Relaxed structures from a DFT study of interstitial Ag in Pb2ZrTiO6 (R3m)

They can include metastable forms and reference structures, such as a clean host or a free molecule. Learned potentials proposed many of the starting structures, and made any amorphous part.

A periodic cell (AgO78Pb26Ti13Zr13, charge +5), relaxed in r2SCAN:
131
Lattice="11.4679 -3.3105 4.7477 8.6009 1.6552 -9.4954 2.867 8.2762 9.4954" pbc="T T T"
O 9.849 2.603 -7.632
Ti 8.526 1.677 -6.258
O 7.232 0.765 -5.279
O 10.164 1.038 -5.326
O 8.476 3.321 -5.313
O 13.19 0.787 -4.995
Pb 11.511 3.169 -4.889
Zr 11.243 -0.142 -3.973
Zr 17.232 0.064 -3.88
Zr 8.637 4.95 -3.857
O 15.466 -0.576 -2.973
O 12.811 -1.043 -2.883
O 5.895 1.766 -2.865
O 17.375 1.805 -2.874
O 10.15 3.919 -2.914
O 7.037 4.207 -2.861
O 18.612 -0.985 -2.831
Pb 13.865 0.878 -2.812
O 11.761 1.653 -2.833
O 12.891 4.161 -2.795
Pb 8.412 1.585 -2.478
Pb 11.439 6.752 -2.451
Ag 14.367 3.305 -1.733
Ti 5.716 3.32 -1.502
Ti 17.378 3.343 -1.517
Ti 11.314 3.376 -1.492
O 14.093 0.059 -0.713
O 15.81 -2.311 -0.561
O 2.725 0.013 -0.553
O 8.411 0.025 -0.56
O 15.789 2.468 -0.599
O 7.209 2.626 -0.557
O 11.287 4.979 -0.56
O 17.15 4.985 -0.561
O 4.365 2.405 -0.538
O 10.109 2.389 -0.535
O 12.923 2.64 -0.517
O 18.663 2.575 -0.48
O 12.956 7.36 -0.536
O 10.085 7.597 -0.537
Pb 11.414 -0.028 -0.071
Pb 17.239 -0.011 -0.059
Pb 8.498 4.981 -0.076
Pb 5.759 -0.022 -0.039
Pb 14.357 5.407 0.083
Zr 2.887 1.647 0.889
Zr 8.599 1.674 0.871
Zr 14.324 1.664 0.901
Zr 11.391 6.642 0.868
O 15.787 0.675 1.846
O 11.583 -1.545 1.894
O 10.008 0.679 1.915
O 12.726 0.912 1.851
O 6.956 0.967 1.851
O 2.937 3.422 1.883
O 8.703 3.44 1.88
O 14.413 3.398 1.94
O 20.197 3.388 1.914
O 18.664 5.648 1.915
O 7.175 5.668 1.866
O 12.929 5.72 1.864
O 9.849 5.919 1.91
O 15.648 5.865 1.906
O 11.636 8.392 1.905
O 5.891 -1.539 1.951
O 4.246 0.634 2.004
Pb 5.762 3.299 2.18
Pb 14.15 8.293 2.2
Pb 8.609 -1.644 2.297
Pb 14.287 -1.643 2.314
Pb 11.489 3.272 2.271
Pb 17.254 3.279 2.266
Pb 8.581 8.214 2.264
Ti 5.787 0.048 3.244
Ti 11.47 0.002 3.241
Ti 14.314 4.906 3.245
Ti 8.595 4.975 3.214
Ti 20.047 4.999 3.277
O 14.222 6.654 4.128
O 10.125 -0.92 4.218
O 12.966 -0.695 4.176
O 7.344 -0.585 4.151
O 5.652 1.714 4.154
O 11.346 1.68 4.17
O 17.084 1.679 4.183
O 7.204 4.099 4.156
O 12.919 4.1 4.195
O 18.655 4.086 4.196
O 4.295 4.263 4.21
O 10.069 4.294 4.197
O 15.801 4.294 4.226
O 8.492 6.663 4.171
O 19.915 6.651 4.21
Pb 17.158 6.47 4.512
Pb 8.604 1.584 4.625
Pb 11.262 6.508 4.648
Pb 11.461 -3.272 4.68
Pb 14.313 1.618 4.694
Pb 5.67 6.657 4.694
Zr 5.722 3.461 5.438
Zr 11.446 3.305 5.61
Zr 17.156 3.301 5.632
Zr 8.556 8.269 5.626
O 7.192 2.416 6.609
O 12.935 2.396 6.625
O 5.837 5.096 6.614
O 11.554 5.069 6.641
O 17.379 5.105 6.636
O 10.011 7.312 6.632
O 6.973 7.547 6.648
O 15.609 2.549 6.656
O 9.875 2.58 6.659
O 4.272 7.284 6.654
O 12.664 7.524 6.662
Pb 11.573 -0.082 7.002
Pb 14.177 4.869 7.026
Pb 8.572 4.944 7.07
Ti 14.288 1.668 7.988
Ti 17.155 6.47 8.007
Ti 11.424 6.619 8.005
Ti 5.726 6.667 7.967
O 12.912 0.763 8.919
O 14.185 3.327 8.94
O 10.029 5.76 8.945
O 15.837 5.672 8.987
O 7.142 5.845 8.983
O 12.916 5.911 8.953
Pb 11.482 3.277 9.475
Zr 8.652 4.993 10.394
Zr 14.286 4.98 10.387
O 12.755 4.173 11.412

A periodic cell (AgO36Pb12Ti6Zr6, charge +5), relaxed in r2SCAN with forces of up to 0.16 eV/Å left:
61
Lattice="5.7339 -6.621 -4.7477 -2.867 8.2762 -4.7477 5.7339 6.621 4.7477" pbc="T T T"
O 4.249 2.215 -7.593
Ti 2.975 1.583 -6.265
O 5.587 -1.687 -5.359
O 2.817 3.343 -5.364
Pb 0.529 3.563 -5.346
O 4.173 5.938 -5.253
O 6.962 5.743 -5.069
Pb 3.03 -1.663 -5.006
O 4.192 0.889 -5.045
Pb 5.885 3.288 -4.981
O 1.287 5.776 -5.043
Zr 5.77 -0.042 -3.939
Zr 2.996 4.945 -3.895
Zr 8.577 5.076 -3.93
O 7.252 -1.074 -2.967
O 4.458 3.85 -2.965
O 1.48 8.943 -2.854
O 7.2 8.909 -2.85
O 4.28 -1.015 -2.758
O 1.47 3.87 -2.752
O 4.258 8.812 -2.835
O 7.256 3.782 -2.733
Pb 0.094 6.595 -2.684
Pb 5.971 -3.198 -2.604
Pb 2.908 1.761 -2.623
O 2.796 6.508 -2.626
O 8.552 6.521 -2.565
O 5.948 1.48 -2.539
Pb 5.893 6.784 -2.523
Pb 8.091 1.842 -2.051
Ti 2.773 8.181 -1.731
Ti 8.681 -1.735 -1.63
Ti 2.939 -1.589 -1.52
Ti 0.083 3.32 -1.54
Ti 5.579 3.346 -1.443
O 8.382 0.098 -0.763
O 2.765 0.002 -0.56
O 9.769 2.546 -0.62
O 4.132 2.553 -0.559
O 5.624 4.985 -0.621
O 1.352 7.459 -0.535
O 7.104 7.491 -0.483
O 2.873 9.844 -0.504
O 4.173 12.536 -0.478
O 1.206 2.383 -0.377
O 4.136 7.34 -0.368
Pb 5.836 -0.091 -0.308
O 6.96 2.529 -0.265
Pb 0.146 0.082 -0.222
Pb 2.909 5.117 -0.184
Zr 5.843 6.492 0.836
Ag 4.187 8.974 0.757
Zr 2.868 1.63 0.853
Zr 8.615 1.624 0.942
O 4.394 10.643 1.837
O 4.298 5.468 1.932
O 7.243 5.569 1.894
O 5.558 8.205 2.022
O 2.723 3.192 2.146
O 8.541 3.209 2.169
Pb 5.984 3.397 2.211

A periodic cell (AgO78Pb26Ti13Zr13, charge +5), relaxed in r2SCAN:
131
Lattice="11.4679 -3.3105 4.7477 8.6009 1.6552 -9.4954 2.867 8.2762 9.4954" pbc="T T T"
O 10.039 2.232 -7.578
Ti 8.627 1.678 -6.238
O 7.052 0.946 -5.312
O 12.789 0.96 -5.311
O 8.652 3.288 -5.296
O 9.866 0.662 -5.168
O 15.654 0.799 -5.211
Pb 11.567 3.497 -4.891
Zr 17.282 0.009 -3.858
Zr 11.477 0.172 -3.933
Zr 8.652 4.983 -3.903
O 13 -0.902 -2.924
O 18.777 -0.874 -2.868
O 7.125 3.954 -2.866
O 10.105 4.093 -2.856
O 5.637 1.635 -2.751
O 17.075 1.709 -2.804
O 12.84 4.026 -2.832
O 15.785 -0.958 -2.721
O 11.365 1.711 -2.731
Pb 14.551 1.754 -2.568
Pb 8.682 1.878 -2.486
Pb 11.636 6.566 -2.5
Ti 14.454 -1.6 -1.545
Ti 5.762 3.339 -1.527
Ti 11.538 3.313 -1.499
Ti 17.253 3.303 -1.522
O 2.88 0.004 -0.584
O 8.494 0.042 -0.578
O 14.237 -0.032 -0.568
O 15.672 2.533 -0.571
O 17.117 4.942 -0.573
O 11.453 4.99 -0.574
O 18.517 2.409 -0.474
O 4.261 2.509 -0.523
O 7.068 2.459 -0.481
O 9.948 2.591 -0.527
O 9.939 7.382 -0.454
O 12.817 7.558 -0.549
O 12.787 2.436 -0.443
Pb 14.53 4.988 -0.293
Pb 5.74 0.214 -0.163
Pb 17.331 0.041 -0.111
Pb 11.584 0.074 -0.129
Pb 8.827 4.94 -0.117
Pb 0.11 0.005 -0.032
Zr 14.37 1.631 0.835
Zr 2.878 1.701 0.873
Zr 8.621 1.685 0.874
Zr 11.516 6.628 0.86
O 4.365 0.655 1.828
O 10.081 0.688 1.846
O 7.067 0.719 1.893
O 12.835 0.681 1.911
O 15.832 0.671 1.852
O 19.917 3.373 1.944
O 10.012 5.617 1.896
O 15.728 5.597 1.889
O 7.274 5.691 1.904
O 13.004 5.744 1.912
O 18.653 5.76 1.936
O 8.532 3.338 2.01
O 14.285 3.298 1.995
O 11.299 8.295 1.969
O 11.394 -1.657 2.081
O 2.795 3.26 2.126
Pb 8.873 -1.468 2.168
Pb 14.528 -1.545 2.231
Pb 5.948 3.41 2.24
Pb 17.4 3.42 2.181
Pb 8.804 8.319 2.213
Pb 14.537 8.466 2.164
Pb 11.499 3.282 2.259
Ti 14.269 4.904 2.997
Ti 5.766 0.092 3.213
Ti 20.149 4.9 3.249
Ti 11.535 0.004 3.271
Ti 8.68 4.989 3.263
Pb 17.725 6.88 3.966
O 11.393 1.675 4.14
O 17.167 1.668 4.134
O 12.834 4.126 4.144
O 8.63 6.652 4.141
O 9.96 -0.728 4.224
O 5.676 1.695 4.157
O 7.113 4.243 4.228
O 18.577 4.176 4.182
O 20.043 6.614 4.187
O 9.967 4.134 4.334
O 15.633 4.071 4.337
O 14.343 6.535 4.261
O 12.814 -0.808 4.36
O 4.146 4.194 4.359
Pb 14.409 1.779 4.584
Pb 5.853 6.7 4.595
Pb 11.623 6.659 4.601
Pb 8.725 1.666 4.662
Ag 15.687 5.703 5.488
Zr 17.328 3.199 5.573
Zr 5.768 3.341 5.593
Zr 11.509 3.295 5.583
Zr 8.648 8.273 5.596
O 12.997 2.267 6.503
O 10.228 7.312 6.529
O 15.755 2.239 6.625
O 7.232 2.404 6.624
O 7.192 7.202 6.634
O 4.46 7.342 6.555
O 10.011 2.311 6.662
O 17.066 4.949 6.725
O 5.69 4.945 6.796
O 11.748 4.907 6.837
O 13.02 7.19 6.758
Pb 8.468 5.04 6.944
Pb 11.606 0.138 6.991
Pb 13.853 5.233 7.479
Ti 14.406 1.647 7.89
Ti 5.732 6.656 7.991
Ti 11.306 6.736 8.034
O 14.15 3.457 8.737
O 9.895 5.866 8.874
O 15.495 5.886 8.861
O 12.8 0.973 8.958
O 7.053 5.721 9.015
O 18.429 5.686 9.086
O 12.691 5.845 9.214
Pb 11.569 3.289 9.43
Zr 8.604 4.976 10.283
Zr 14.376 4.969 10.501
O 12.872 3.921 11.401
O 8.504 6.575 11.546

A periodic cell (AgO36Pb12Ti6Zr6, charge +4, atomic moments summing to 0.9 μB), relaxed in r2SCAN with forces of up to 0.11 eV/Å left:
61
Lattice="5.7339 -6.621 -4.7477 -2.867 8.2762 -4.7477 5.7339 6.621 4.7477" pbc="T T T"
O 4.178 2.419 -7.619
Ti 2.964 1.626 -6.29
Pb 0.55 3.566 -5.487
O 5.679 -1.617 -5.357
O 2.823 3.385 -5.35
O 4.204 5.917 -5.281
O 4.213 0.885 -5.176
O 7.032 5.723 -5.196
O 1.3 5.773 -5.156
Pb 5.822 3.272 -4.818
Zr 5.657 -0.031 -3.946
Zr 2.944 4.965 -3.87
Zr 8.521 5.082 -3.883
O 7.242 -0.805 -2.868
O 4.372 3.977 -2.874
O 4.23 8.907 -2.859
O 4.207 -1.018 -2.849
O 5.741 1.655 -2.754
O 1.395 4.043 -2.804
O 7.093 4.002 -2.821
O 2.731 6.668 -2.761
O 1.504 9.108 -2.781
O 8.498 6.7 -2.726
O 7.13 9.037 -2.738
Pb 5.987 -3.234 -2.567
Pb 0.144 6.448 -2.628
Pb 2.939 1.849 -2.509
Pb 5.848 6.855 -2.484
Pb 8.044 1.448 -2.37
Ti 2.736 8.243 -1.652
Ti 8.679 -1.691 -1.532
Ti 2.902 -1.564 -1.508
Ti 0.05 3.31 -1.462
Ti 5.69 3.4 -1.485
O 8.503 0.012 -0.57
O 2.797 0.024 -0.531
O 1.356 2.44 -0.495
O 7.075 2.482 -0.463
O 4.213 2.576 -0.539
O 5.678 4.997 -0.547
O 1.379 7.517 -0.52
O 7.111 7.545 -0.495
O 2.914 9.917 -0.487
O 4.173 12.569 -0.482
O 10.002 2.648 -0.414
O 4.206 7.454 -0.403
Pb 0.212 0.041 -0.177
Pb 8.728 4.863 -0.194
Pb 5.868 -0.081 -0.122
Pb 2.943 5.045 -0.048
Zr 8.641 1.656 0.804
Ag 4.271 9.093 0.759
Zr 2.918 1.674 0.864
Zr 5.846 6.55 0.857
O 2.685 3.398 1.947
O 4.268 5.618 1.932
O 7.231 5.632 1.916
O 4.342 10.72 1.92
O 5.624 8.301 2.022
O 8.461 3.243 2.119
Pb 5.957 3.398 2.255

A periodic cell (AgO36Pb12Ti6Zr6, charge +4, atomic moments summing to 0.9 μB), relaxed in r2SCAN with forces of up to 0.14 eV/Å left:
61
Lattice="5.7339 -6.621 -4.7477 -2.867 8.2762 -4.7477 5.7339 6.621 4.7477" pbc="T T T"
O 4.243 2.322 -7.6
Ti 2.722 1.602 -6.366
Pb 6.34 3.518 -5.486
O 5.653 -1.587 -5.288
O 2.949 3.353 -5.233
O 1.292 5.816 -5.154
O 4.232 0.88 -5.139
O 7.01 5.803 -5.087
O 4.186 6.005 -5.115
Pb 2.998 -1.621 -4.808
Ag 4.29 2.524 -3.979
Zr 5.861 -0.053 -3.877
Zr 8.704 4.976 -3.855
Zr 2.735 5.104 -3.896
Pb 5.804 6.33 -2.866
O 4.194 9.017 -2.862
O 4.232 -0.957 -2.812
O 1.351 4.008 -2.786
O 4.317 4.138 -2.801
O 7.078 4.106 -2.812
O 7.19 -0.976 -2.748
O 5.622 1.703 -2.699
O 8.504 6.669 -2.699
O 1.422 9.023 -2.742
O 7.245 9.133 -2.723
O 2.811 6.622 -2.565
Pb 6.017 -3.298 -2.498
Pb 8.826 1.758 -2.535
Pb 0.076 6.899 -2.461
Pb 2.311 1.428 -2.417
Ti 3.006 8.244 -1.558
Ti 2.942 -1.662 -1.54
Ti 8.662 -1.555 -1.543
Ti 5.841 3.315 -1.463
Ti -0.013 3.407 -1.463
O 2.724 0.043 -0.565
O 5.626 5.025 -0.608
O 2.833 10.057 -0.615
O 8.534 0.052 -0.525
O 9.964 2.61 -0.482
O 1.358 7.632 -0.452
O 4.187 12.574 -0.502
O 7.092 2.493 -0.434
O 1.367 2.569 -0.403
O 4.268 2.678 -0.409
Pb 3.025 4.799 -0.385
O 7.148 7.617 -0.393
Pb 6.003 0.038 -0.258
O 4.23 7.653 -0.319
Pb 0.168 -0.084 -0.126
Pb 5.8 9.83 -0.09
Zr 2.932 1.664 0.796
Zr 5.678 6.571 0.768
Zr 8.68 1.67 0.881
O 4.205 5.655 1.943
O 7.214 5.787 1.89
O 4.358 10.586 1.898
O 8.432 3.386 1.998
O 5.71 8.252 2.069
O 2.744 3.238 2.194
Pb 6.01 3.4 2.172

A periodic cell (AgO36Pb12Ti6Zr6, charge +6, atomic moments summing to 0.9 μB), relaxed in r2SCAN with forces of up to 0.19 eV/Å left:
61
Lattice="5.7339 -6.621 -4.7477 -2.867 8.2762 -4.7477 5.7339 6.621 4.7477" pbc="T T T"
O 4.336 2.177 -7.617
O 1.603 2.632 -7.564
Ti 3.058 1.701 -6.293
O 6.046 -1.67 -5.255
O 4.205 0.564 -5.345
O 3.077 3.232 -5.28
O 7.055 5.51 -5.271
O 1.326 5.68 -5.266
O 4.232 5.842 -5.296
Pb 2.855 -1.481 -4.923
Pb 5.816 3.38 -4.863
Zr 2.781 4.875 -4.046
Zr 5.717 0.007 -3.861
Zr 8.63 4.905 -3.891
O 4.241 -1.023 -2.885
O 1.428 3.926 -2.874
O 4.433 4.134 -2.866
O 8.222 6.731 -2.941
O 7.276 -0.821 -2.782
O 5.504 1.701 -2.782
O 7.224 3.796 -2.826
O -1.248 4.348 -2.778
Pb 6.203 7.394 -2.761
O 4.499 8.752 -2.793
O 1.71 9.082 -2.849
O 2.83 6.56 -2.727
Pb 5.795 -3.272 -2.555
Pb 8.658 1.675 -2.622
Pb 2.923 1.711 -2.467
Pb 0.09 6.464 -2.493
Ag 4.317 5.708 -1.681
Ti 0.051 3.266 -1.577
Ti 2.897 -1.657 -1.546
Ti 5.817 3.132 -1.531
Ti 2.773 8.328 -1.455
Ti 8.669 -1.726 -1.413
O 7.034 7.529 -0.675
O 2.885 -0.002 -0.587
O 9.977 2.656 -0.592
O 5.79 4.912 -0.577
O 7.048 2.228 -0.48
O 1.375 2.419 -0.493
O 4.212 2.593 -0.53
O 4.173 7.277 -0.465
O 3.111 9.845 -0.454
O 4.184 12.565 -0.539
O 1.371 7.645 -0.449
O 8.779 -0.208 -0.258
Pb 0.254 -0.012 -0.26
Pb 5.713 9.939 -0.188
Pb 6.005 -0.08 -0.104
Pb 2.539 4.658 0.206
Zr 3.003 1.522 0.849
Zr 8.712 1.868 0.776
Zr 5.733 6.625 0.894
O 2.645 3.287 1.931
O 7.254 5.798 1.87
O 5.525 8.378 1.883
O 8.396 3.391 1.964
O 4.274 5.548 1.956
Pb 5.822 3.471 2.215

A periodic cell (AgO36Pb12Ti6Zr6, charge +6, net moment 1 μB), relaxed in HSE06 with forces of up to 0.11 eV/Å left:
61
Lattice="5.7339 -6.621 -4.7477 -2.867 8.2762 -4.7477 5.7339 6.621 4.7477" pbc="T T T"
O 3.058 0.207 -7.646
O 4.091 2.804 -7.629
Ag 1.291 4.05 -6.395
Ti 2.884 1.47 -6.202
O 1.512 5.782 -5.421
O 7.305 5.95 -5.358
O 5.589 -1.663 -5.307
O 4.378 0.966 -5.3
O 4.4 5.588 -5.344
O 2.648 3.197 -5.229
Pb 3 -1.748 -4.94
Pb 5.704 3.333 -4.852
Zr 5.703 0.021 -3.908
Zr 2.87 4.982 -3.895
Zr 8.434 5.069 -3.848
O 1.082 4.2 -3.05
O 4.084 9.133 -2.999
O 4.192 3.87 -2.869
O 6.907 4.262 -2.86
O 7.094 -1.065 -2.842
O 4.065 -0.733 -2.836
O 5.886 1.715 -2.84
O 2.991 6.643 -2.756
Pb 6.515 -3.196 -2.673
Pb 8.425 1.652 -2.667
O 1.423 8.956 -2.697
O 7.008 8.986 -2.698
Pb 2.914 1.833 -2.595
Pb 0.006 6.456 -2.606
Pb 5.629 6.778 -2.437
Pb 3.08 11.479 -2.445
Ti 8.82 -1.593 -1.574
Ti 2.887 -1.504 -1.593
Ti 5.72 3.358 -1.526
Ti 2.746 8.28 -1.549
Ti -0.007 3.287 -1.4
O 8.41 -0.038 -0.604
O 4.382 2.333 -0.58
O 1.482 2.553 -0.584
O 7.19 2.65 -0.587
O 5.474 5.012 -0.563
O 4.585 7.885 -0.553
O 10.15 2.386 -0.455
O 7.369 7.16 -0.488
O 2.718 -0.161 -0.367
O 1.641 7.323 -0.42
O 2.823 9.885 -0.431
O 4.567 11.903 -0.412
Pb 5.862 -0.056 -0.212
Pb 2.967 5.01 -0.2
Pb 0.135 0.227 -0.095
Pb 5.131 9.858 0.314
Zr 8.499 1.594 0.661
Zr 3.053 1.614 0.799
Zr 5.814 6.561 0.888
O 2.99 3.417 1.833
O 4.085 5.91 1.82
O 5.751 8.41 1.843
O 8.618 3.329 1.889
O 7.07 5.565 2.116
O 4.1 10.616 2.05

A periodic cell (AgO36Pb12Ti6Zr6, charge +5), relaxed in HSE06 with forces of up to 0.12 eV/Å left:
61
Lattice="5.7339 -6.621 -4.7477 -2.867 8.2762 -4.7477 5.7339 6.621 4.7477" pbc="T T T"
O 4.239 2.434 -7.535
Ti 2.73 1.617 -6.296
O 5.714 -1.612 -5.319
O 2.73 3.262 -5.348
O 4.351 5.78 -5.258
O 1.39 5.813 -5.199
O 4.494 -4.107 -5.051
O 4.27 0.979 -5.131
O 7.167 5.963 -5.121
Pb 5.488 3.071 -5.047
Zr 2.912 4.898 -4.081
Zr 5.6 -0.013 -3.935
Zr 8.413 4.885 -3.834
Pb -0.513 6.808 -3.194
O 7.432 -1.003 -3.07
O 4.318 3.794 -2.976
O 1.537 8.905 -2.855
O 7.186 8.926 -2.852
O 6.016 1.667 -2.787
O 1.373 4.154 -2.786
O 8.709 6.667 -2.807
O 4.216 9.065 -2.767
Pb 5.529 -3.364 -2.719
O 4.3 -0.942 -2.736
Pb 8.449 1.369 -2.695
O 3 6.521 -2.675
O 0.182 1.692 -2.564
O 7.015 4.353 -2.501
Pb 2.825 1.905 -2.416
Pb 5.575 6.557 -2.417
Ti 2.874 -1.593 -1.646
Ti 5.721 3.166 -1.575
Ti -0.221 3.293 -1.616
Ag 1.52 5.76 -1.605
Ti 2.965 8.417 -1.473
Ti 8.606 -1.688 -1.357
O 8.561 0.039 -0.6
O 7.185 7.184 -0.583
O 2.768 -0.077 -0.467
O 4.451 2.215 -0.542
O 5.095 4.883 -0.49
O 1.523 7.392 -0.48
O 2.721 9.919 -0.464
O 7.172 2.686 -0.407
O 1.868 2.986 -0.362
O 4.331 7.622 -0.398
Pb 5.682 10.275 -0.396
O 4.331 12.321 -0.433
Pb 8.434 4.963 -0.345
Pb 11.194 -0.017 -0.166
Pb 5.558 0.006 -0.096
Pb 3.162 4.648 0.369
Zr 8.516 1.659 0.827
Zr 2.91 1.584 0.928
Zr 5.751 6.776 0.916
O 7.232 5.557 1.831
O 4.312 5.766 1.989
O 4.259 10.603 2.009
O 8.717 3.244 2.11
O 3.183 3.321 2.064
Pb 5.82 3.453 2.268

A periodic cell (AgO36Pb12Ti6Zr6, charge +4, net moment 1 μB), relaxed in HSE06 with forces of up to 0.12 eV/Å left:
61
Lattice="5.7339 -6.621 -4.7477 -2.867 8.2762 -4.7477 5.7339 6.621 4.7477" pbc="T T T"
O 4.407 2.347 -7.457
Ti 2.815 1.582 -6.206
O 2.931 3.251 -5.295
O 1.452 5.666 -5.286
O 5.773 -1.68 -5.243
O 4.391 5.828 -5.185
O 7.234 5.857 -5.241
O 4.262 0.912 -5.125
Pb 5.527 2.993 -5.052
Zr 2.931 4.92 -4.082
Zr 8.449 4.875 -3.859
Zr 5.634 -0.06 -3.843
Pb -0.585 6.898 -3.292
O 7.334 9.113 -2.852
O 7.374 -0.791 -2.799
O 5.903 1.711 -2.841
O 0.093 1.763 -2.757
O 4.356 3.973 -2.808
O 1.42 4.13 -2.777
O 2.816 6.616 -2.792
O 8.725 6.705 -2.842
O 1.615 9.123 -2.808
O 4.313 8.922 -2.701
Pb 5.438 -3.504 -2.631
O 4.312 -0.866 -2.619
O 7.137 4.143 -2.608
Pb 8.321 1.529 -2.534
Pb 2.764 1.852 -2.427
Pb 5.539 6.626 -2.394
Ti 2.864 -1.682 -1.703
Ag 1.367 5.802 -1.702
Ti 5.648 3.295 -1.576
Ti 2.879 8.428 -1.566
Ti -0.154 3.2 -1.52
Ti 8.524 -1.661 -1.43
O 4.333 2.333 -0.553
O 7.19 7.34 -0.589
O 8.735 -0.003 -0.494
O 1.445 2.459 -0.494
O 7.187 2.471 -0.478
O 4.29 7.346 -0.482
O 1.429 7.413 -0.544
O 10.079 2.509 -0.424
Pb 8.299 4.763 -0.363
O 5.71 4.862 -0.44
O 2.888 9.871 -0.44
O 4.419 12.368 -0.39
O 2.961 -0.154 -0.311
Pb 5.431 0.036 -0.195
Pb 11.133 0.004 -0.226
Pb 5.586 10.159 -0.104
Pb 3.202 4.981 0.207
Zr 8.485 1.595 0.877
Zr 2.823 1.746 0.863
Zr 5.784 6.726 0.88
O 4.389 10.712 1.942
O 3.025 3.413 1.99
O 8.688 3.354 1.961
O 4.394 5.711 1.987
O 7.288 5.71 1.963
Pb 5.577 3.488 2.293

A periodic cell (AgO36Pb12Ti6Zr6, charge +3), relaxed in HSE06 with forces of up to 0.11 eV/Å left:
61
Lattice="5.7339 -6.621 -4.7477 -2.867 8.2762 -4.7477 5.7339 6.621 4.7477" pbc="T T T"
O 4.209 2.428 -7.621
Ag 1.403 4.113 -6.429
Ti 2.978 1.535 -6.291
O 4.269 0.786 -5.29
O 2.796 3.255 -5.283
O 7.156 5.737 -5.336
O 1.38 5.757 -5.303
O 4.364 5.801 -5.27
O 5.653 -1.72 -5.213
Pb 3.107 -1.608 -4.847
Pb 5.801 3.456 -4.827
Zr 5.779 0.098 -3.869
Zr 2.892 4.956 -3.892
Zr 8.582 5.044 -3.868
Pb 6.315 -2.971 -3.063
O 4.192 -0.817 -2.871
O 5.69 1.793 -2.864
O 4.286 4.016 -2.852
O 6.996 4.186 -2.877
O 2.771 6.683 -2.879
O 8.502 6.766 -2.861
O 4.185 9.007 -2.902
O 7.235 -0.872 -2.842
O 1.304 4.126 -2.787
O 1.503 9.018 -2.821
O 7.15 9.1 -2.8
Pb 8.746 1.645 -2.489
Pb 3.072 1.797 -2.51
Pb 0.221 6.565 -2.499
Pb 5.82 6.677 -2.427
Ti 8.655 -1.655 -1.479
Ti 2.788 -1.531 -1.523
Ti 0.063 3.322 -1.521
Ti 5.765 3.334 -1.524
Ti 2.848 8.294 -1.525
O 8.597 -0.018 -0.567
O 10.012 2.441 -0.56
O 4.29 2.464 -0.581
O 7.13 2.505 -0.573
O 5.608 4.959 -0.562
O 1.434 7.409 -0.586
O 7.199 7.364 -0.562
O 4.271 12.436 -0.554
O 2.832 -0.027 -0.52
O 1.349 2.462 -0.475
O 4.27 7.452 -0.533
O 2.866 9.891 -0.513
Pb 3.137 5.087 -0.161
Pb 5.792 -0.081 -0.072
Pb 0.106 0.181 -0.085
Pb 5.306 9.719 0.11
Zr 8.489 1.62 0.708
Zr 2.961 1.62 0.871
Zr 5.831 6.586 0.864
O 8.611 3.325 1.94
O 2.858 3.401 1.865
O 7.224 5.629 1.921
O 4.249 5.73 1.874
O 5.652 8.327 1.925
O 4.273 10.687 1.945
Pb 5.78 3.404 2.31

A periodic cell (AgO36Pb12Ti6Zr6, charge +2, net moment 1 μB), relaxed in HSE06 with forces of up to 0.16 eV/Å left:
61
Lattice="5.7339 -6.621 -4.7477 -2.867 8.2762 -4.7477 5.7339 6.621 4.7477" pbc="T T T"
O 4.192 2.363 -7.591
Pb 2.339 4.689 -7.14
Ti 2.937 1.593 -6.238
O 5.637 -1.677 -5.296
O 2.746 3.264 -5.295
O 1.355 5.762 -5.282
O 7.14 5.794 -5.275
O 4.208 0.798 -5.241
O 4.347 5.811 -5.187
Pb 5.879 3.343 -4.872
Pb 2.97 -1.659 -4.76
Pb 0.082 3.269 -4.798
Ag 7.147 -2.499 -4.009
Zr 2.884 4.961 -3.964
Zr 5.696 0.063 -3.867
Zr 8.633 4.958 -3.884
O 4.184 -0.873 -2.855
O 5.655 1.782 -2.861
O 1.301 4.041 -2.888
O 6.992 4.137 -2.897
O 1.453 8.922 -2.874
O 4.125 9.002 -2.876
O 7.168 9.073 -2.873
O 8.442 6.691 -2.832
O 7.202 -0.789 -2.735
O 4.2 4.035 -2.737
O 2.731 6.584 -2.74
Pb 8.733 1.42 -2.548
Pb 2.984 1.838 -2.465
Pb 0.217 6.638 -2.482
Pb 6.008 6.676 -2.548
Ti -0.124 3.256 -1.619
Ti 2.794 -1.605 -1.478
Ti 5.806 3.266 -1.543
Ti 2.866 8.358 -1.512
Ti 8.579 -1.687 -1.436
Pb 3.37 5.273 -0.755
O 10.028 2.448 -0.562
O 7.116 2.455 -0.568
O 5.674 4.952 -0.572
O 7.124 7.458 -0.565
O 2.852 -0.058 -0.516
O 8.621 -0.022 -0.548
O 1.378 2.409 -0.548
O 4.334 2.375 -0.546
O 1.346 7.504 -0.545
O 4.201 7.451 -0.508
O 2.729 9.925 -0.547
O 4.254 12.414 -0.549
Pb 5.642 0.03 -0.123
Pb 11.422 0.058 -0.033
Zr 8.468 1.608 0.818
Zr 2.874 1.587 0.877
Zr 5.796 6.602 0.872
O 8.627 3.34 1.883
O 7.21 5.646 1.902
O 4.268 5.761 1.932
O 5.651 8.346 1.888
O 4.326 10.665 1.914
O 2.924 3.301 2.018
Pb 5.654 3.523 2.272
